GeNi₂PdSi₂ in No. 99, pressurized to 4 GPa; PBEsol; cell volume per atom: 12.4 Å^3/atom
Ba4ZrSnO8 in C2/m; LDA; cell volume per atom: 16.2 Å^3/atom
Ge₃Ti₅ in No. 193; PBEsol; cell volume per atom: 15.7 Å^3/atom [expt.: volume 16.06 Å³/atom (diffraction)]
S₂YbZn in No. 166, pressurized to 4 GPa; PET-OMat-S (machine-learned potential) (remark: doubtful: it relaxed to a cell whose proportions differ from the given one's by over 8%); cell volume per atom: 18.2 Å^3/atom
MgO₂Zn in No. 166, ε_[0001] = +2%, uniaxial; MACE-MPA-0 (machine-learned potential); cell volume per atom: 10.0 Å^3/atom
FeSi-type cobalt monosilicide, -0.5% biaxial strain parallel to (001); PBE; cell volume per atom: 10.8 Å^3/atom
Cd₃Mg₂O₈Zn₃ in No. 156; SevenNet-0 (machine-learned potential); cell volume per atom: 14.0 Å^3/atom
chromium nitride (CrN) in No. 139, +2.4% biaxial strain parallel to (001); PBE; cell volume per atom: 9.2 Å^3/atom [expt.: unstrained CrN (Fm-3m): volume 8.92 Å³/atom (diffraction)]
B₄Co₅Sc₂ in No. 55; PBE; cell volume per atom: 9.9 Å^3/atom
SSe₇Sn₂W₂ in No. 156; rev-vdW-DF2; cell volume per atom: 22.5 Å^3/atom
thallium lead iodide (TlPbI₃) in No. 221; PBE; cell volume per atom: 51.0 Å^3/atom [expt.: TlPbI3 (Cmcm): volume 40.81 Å³/atom (diffraction)]
potassium tetrachloroplatinate (K₂PtCl₄) in No. 123; PBEsol; cell volume per atom: 28.5 Å^3/atom [expt.: volume 29.23 Å³/atom (diffraction)]
HfO₄V in No. 166; PBE; cell volume per atom: 9.9 Å^3/atom
hafnium nitride (HfN) in No. 194, -1.5% biaxial strain parallel to (0001); PET-MAD-S 1.6 (machine-learned potential); cell volume per atom: 11.2 Å^3/atom [expt.: unstrained HfN (Fm-3m): volume 11.53 Å³/atom (diffraction)]
SSn₆ in No. 163; r2SCAN+rVV10; cell volume per atom: 25.5 Å^3/atom
Ag₂Ni₃PdSn₂ in No. 6, +0.75% biaxial strain parallel to (010); revPBE; cell volume per atom: 16.2 Å^3/atom
ZrWN2 in P-6, -2% biaxial strain in the (0001) plane; r2SCAN; cell volume per atom: 11.4 Å^3/atom
Ru in Im-3m; AM05; cell volume per atom: 13.7 Å^3/atom [expt.: Ru (P63/mmc): volume 13.55 Å³/atom (diffraction)]
Al₂As₂GaP in No. 71, pressurized to 2 GPa; SevenNet-0 (machine-learned potential); cell volume per atom: 17.7 Å^3/atom
Au₂In₅ in No. 139, pressurized to 8 GPa; PBE; cell volume per atom: 21.3 Å^3/atom
Hf₃N₂Zr in No. 38; PBEsol; cell volume per atom: 15.2 Å^3/atom
CoMo₂NiSi₂ in No. 166, ε_[112̄0] = -1.5%, uniaxial; PET-OMat-S (machine-learned potential); cell volume per atom: 14.6 Å^3/atom
scandium aluminate (ScAlO₃) in No. 161; PBE; cell volume per atom: 10.0 Å^3/atom [expt.: ScAlO3 (Pnma): volume 9.30 Å³/atom (293 K, diffraction)]
BiCu₆Ga in No. 187; PBE; cell volume per atom: 14.7 Å^3/atom